Calculated properties

DFT (r2SCAN) gives trigonal lead actinium gallium oxide PbAc3Ga5O14 (P321) an electron density-of-states effective mass of 0.47 m0, a CB effective density of states at room temperature of 8e+18 per cm³, a gap to the next-higher conduction band of 2.33 eV, a hole effective mass of 3.9 m0, a valence-band density-of-states effective mass of 5.9 m0 and an effective DOS N_v (T = 300 K) of 3.6e+20 per cm³.
DFT (r2SCAN) predicts that orthorhombic intermetallic Sr3IrCu (Pmmn) has a main component V_zz of the EFG tensor at Cu of 3.45 ×10²¹ V/m², an EFG asymmetry (Cu) of 0.94, a size of the Cu NMR quadrupolar coupling C_Q of 18.3 MHz and a highest Cu NQR frequency of 10.4 MHz.
In experiments on ZnO (P63mc), the quadrupole coupling is 2.406 MHz (for Zn, for ⁶⁷Zn, at 296 K, by nuclear magnetic resonance, on a single crystal). DFT (r2SCAN) predicts that wurtzite ZnO (P63mc) has a main component V_zz of the EFG tensor at Zn of 0.50 ×10²¹ V/m², an EFG asymmetry (Zn) of 0.00, a size of the Zn NMR quadrupolar coupling C_Q of 1.48 MHz, a highest Zn NQR frequency of 0.445 MHz, a main component V_zz of the EFG tensor at O of -0.154 ×10²¹ V/m² and an EFG asymmetry (O) of 0.00.
DFT (r2SCAN) predicts that monoclinic intermetallic Sr2AuSn (P21/m) has a real part ε_1 of the complex permittivity for 633 nm light of -3.5 and an imaginary relative permittivity (2nk) at 633 nm of 14.
DFT (r2SCAN) gives Pr5Ga3 (I4/mcm) a mass per unit volume of 6.66 g/cc.
DFT (r2SCAN) predicts that orthorhombic Be2Rb2Si2O7 (Pnn2) has a main component V_zz of the EFG tensor at Be of 1.20 ×10²¹ V/m², an EFG asymmetry (Be) of 0.01, a size of the Be NMR quadrupolar coupling C_Q of 1.53 MHz, a highest Be NQR frequency of 0.765 MHz, a main component V_zz of the EFG tensor at Si of 2.79 ×10²¹ V/m² and an EFG asymmetry (Si) of 0.05.
DFT (r2SCAN) predicts that tetragonal intermetallic TaNb2Ir3 (P4/mmm) has an absorption cross section per unit volume of a small sphere in water from 400 to 700 nm of 8.0 μm²/μm³ and an absorption cross section per unit volume of a small sphere in water from 700 to 1350 nm of 7.3 μm²/μm³.
DFT (r2SCAN) predicts that tetragonal Ga2AuPdMg2Li2 (P-4m2) has an electronic DOS at the Fermi energy of 0.27 per eV per atom.
DFT (r2SCAN) predicts that tetragonal scandium ruthenium rhodium boride ScRuRh2B (P4/mmm) has a minimum Rh–B interatomic distance of 2.04 Å, a minimum Ru–B interatomic distance of 2.06 Å and a minimum Sc–Ru interatomic distance of 2.88 Å.
DFT (r2SCAN) predicts that Ta8Mo (I4/mmm) has a Drude plasma frequency of 6.58 eV, an rms electron group velocity at E_F of 5.24 ×10⁵ m/s, a figure of merit ρ_0λ of 6.35 ×10⁻¹⁶ Ω m², a lowest plasma frequency ω_p of 5.89 eV, a largest principal plasma frequency of 7.78 eV and a resistivity–mean free path product along the best axis of 4.34 ×10⁻¹⁶ Ω m².
DFT (r2SCAN) predicts that Sc3Al2Ge4 (C2/m) has a reflectance trough wavelength of 420 nm and a R_min at the reflectivity dip of 49 %.
DFT (r2SCAN) predicts that monoclinic intermetallic Ca3Zn4Al2 (C2/m) has a perceptual lightness L* of 84, a CIE a* of -1, a yellowness (b*) of 6 and a chroma (C*_ab) of 6.
r²SCAN+rVV10 predicts that monoclinic PbRb2SeS (P21/m) has a theoretical electronic band gap of 1.4 eV.
DFT (r2SCAN) gives tetragonal intermetallic Sc5Pd4Ag (P4/mmm) a V/N of 18 Å³ per atom.
DFT (r2SCAN) predicts that NaCeClF4 (C2/m) has a gap to the next-higher conduction band of 0.03 eV, a hole effective mass of 2.3 m0, a valence-band density-of-states effective mass of 10 m0, an effective DOS N_v (T = 300 K) of 8.1e+20 per cm³ and a ΔE(VB1–VB2) of 0.46 eV.
r²SCAN+U gives monoclinic potassium strontium plutonium bromide KSr2PuBr8 (P2/m) a saturation magnetic polarisation J_s of 0.13 T.
DFT (r2SCAN) predicts that tetragonal intermetallic Sr2RhZn4Ga3 (P-4m2) has an optical reflectivity R at 450 nm of 57 %, an optical reflectivity R at 550 nm of 59 %, an optical reflectivity R at 633 nm of 59 % and an optical reflectivity R at 650 nm of 60 %.
r²SCAN+rVV10 gives monoclinic CrCsP2OS6 (C2) a local magnetic moment on Cr of 2.74 μB.
DFT (r2SCAN) gives tetragonal intermetallic Ni5Rh3 (I-4m2) a smallest nickel–nickel separation d_min of 2.51 Å and a minimum Ni–Rh interatomic distance of 2.53 Å.
r²SCAN+rVV10 gives monoclinic Y4NBr3Cl2 (C2/m) an ε″ (interband, 3 eV) of 3.2 and an ε″ (interband, 5 eV) of 1.4.
r²SCAN+rVV10 predicts that NaTlAc2Te4 (P2/m) has a theoretical minimum direct band gap of 1.90 eV and a theoretical E_g (with SOC) of 1.42 eV.
hybrid DFT (HSE06) gives tetragonal rubidium magnesium chloride Rb2MgCl4 (I4/mmm) a theoretical minimum direct band gap of 6.58 eV and a theoretical E_g (with SOC) of 6.36 eV.
DFT (r2SCAN) predicts that orthorhombic yttrium nickel silicide Y3Ni2Si2 (Immm) has a width of the energy range where the principal components of Re ε differ in sign of 0.00 eV and an average interband contribution to Im(ε) in the 800–2500 nm range of 36.
r²SCAN+rVV10 gives VTe (P4/nmm) a size of the spin moment per vanadium atom with spin-orbit interaction included of 1.74 μB.